Calculated properties

phenacite-type germanium nitride, (0001) surface, 7.7 Å slab by DFT-LDA -> VBM depth below vacuum 6.07 eV
1T-SnSSe by PBE+D3(BJ) -> unit cell dimension a 3.754 Å, lattice parameter c 5.911 Å, ρ_calc 5.290 g/cm^3, average distance from each atom to its closest neighbor 2.643 Å, mean interlayer distance 5.911 Å
magnesium antimonate (MgSb2O6) (P42/mnm, tetragonal), (100) surface, 9.4 Å slab by GGA-PBEsol -> electron affinity (EA) 6.43 eV
rock-salt cadmium telluride, (110) surface, 10.7 Å slab by GGA-PBE -> N(E) within ~0.2 eV of E_F 0.360 states/eV per atom
CdHgZn3S5 (R3m), (11-20) surface, 5.9 Å film by GGA-PBEsol -> electron affinity (EA) 4.13 eV
Ge2BiSbTe5 (Cm) by GGA-PBEsol -> formation energy per atom -0.08 eV atom⁻¹
Al2PAs (R3m, rhombohedral), (11-20) surface, 5.9 Å slab by HSE03 -> calculated E_g 0.75 eV
rhombohedral molybdenum disulphide, 2D form, N = 2 layers by DFT-LDA (remark: doubtful) -> electron affinity (EA) 4.51 eV [lab value: MoS2 (P63/mmc): electron affinity = 4 eV]
Co3NiSi4 (P21, monoclinic), (100) surface, 8.9 Å slab by GGA-PBE -> average distance from each atom to its closest neighbor 2.265 Å, film thickness t from the outermost nuclear positions 8.438 Å, shortest interatomic distance d_min 2.202 Å
GaS (R-3m) by GGA-PBE -> calculated E_g (direct) 1.504 eV [lab value: GaS (3-layer polytype, R-3m): band gap = 2.55 eV (film, room-temperature photoluminescence)]
HfVSe4 (P2/m, monoclinic), 2D form, 1L by PBE+D3(BJ) -> cleaving energy 0.53 J m⁻²
KSn2AsBr2 (P-6m2, hexagonal), (11-20) surface, 8.3 Å slab by HSE -> electron affinity (EA) 3.32 eV
Cd5ZnP2BiAs (Amm2, orthorhombic) by GGA-PBEsol -> average distance d_avg from Bi to the 6 nearest atoms 2.991 Å
titanium orthosilicate (TiSiO4) (P2/c, monoclinic), substitutional N impurity at the O site (N_O) (next to 2 Si and 1 Ti), doped with 12.5% nitrogen by vdW-DF-cx -> calculated widest DOS gap near the Fermi level E_F 0.922 eV, calculated highest occupied to lowest unoccupied eigenvalue gap 0.378 eV
Al2TaNbO8 (Cm), neutral O vacancy (site 4 of 8), 36-atom cell, from the pure elements by GGA-PBEsol -> formation energy 6.29 eV
WZ aluminum arsenide, neutral As vacancy defect (Vac_As), simulation box of 72 atoms by GGA-PBEsol -> mean radial displacement of the defect's first coordination shell (positive outward) -0.291 Å, largest displacement magnitude among host-lattice atoms 0.520 Å